Simulation summary

## Al2CoCu [P4/mmm]
PET-OMat-S (machine-learned potential) results
bulk modulus: 140 GPa

## ordered Ta0.25Nb0.75N [C2, no. 5]
MACE-MPA-0 (machine-learned potential) results
bulk modulus: 352 GPa

## K2PtCl6-type WRb2Cl6
PET-MAD-S 1.6 (machine-learned potential) results
bulk modulus: 15 GPa

## L12 Cu3Au [Pm-3m], on the lattice of Co3Au
PET-OMat-S (machine-learned potential) results
bulk modulus: 189 GPa
expt.: unstrained Cu3Au (Pm-3m): bulk modulus = 152 GPa

## Sr2ZnP2 [Ibam]
PET-OMat-S (machine-learned potential) results
bulk modulus: 48 GPa

## Ga2Al2Fe7 [P-6m2, no. 187]
MACE-MPA-0 (machine-learned potential) results
bulk modulus: 132 GPa

## Cu2SrBaO4 [Amm2, no. 38]
MACE-MPA-0 (machine-learned potential) results
bulk modulus: 85 GPa

## ZrSi [Fm-3m]
GGA-PBEsol results
bulk modulus: 123 GPa